Calculated properties

formula  system  theory  remark  result  observed
rock salt Al0.75Sc0.25N with Ca on 6.25% of the cation sites and compensating vacancies on 2.08% of the N sites  stress-free, one quasi-random Al33Sc12Ca3N47 cell  PBEsol  not checked against measurements  lattice constant a 4.228 Å  -
pašavaite (Pd3Pb2Te2)  a < c < b  r²SCAN  -  lattice constant a 5.996 Å; lattice constant b 8.666 Å; lattice constant c 6.601 Å  a = 5.938, b = 8.599, c = 6.317 Å (diffraction, on the paper's own axes)
wurtzite Al0.67Sc0.33N alloyed with La at 2.08% of the cation sites  cell and ions relaxed to zero stress, single Al31Sc16LaN48 SQS cell  HSE06  not checked against measurements  lattice constant a 3.280 Å; lattice constant c 5.014 Å  -
SrTiO3 perovskite (2 Ga_Ti + 1 O vacancy per 4 f.u.)  lowest arrangement found, stress-free, space group Amm2, pseudocubic axes a ≤ b ≤ c  PBEsol  not checked against measurements  lattice constant a 3.862 Å; lattice constant b 3.905 Å; lattice constant c 3.945 Å; volume per formula unit 59.50 Å³; mean bond angle at the anions that join octahedra 169.3 degrees  -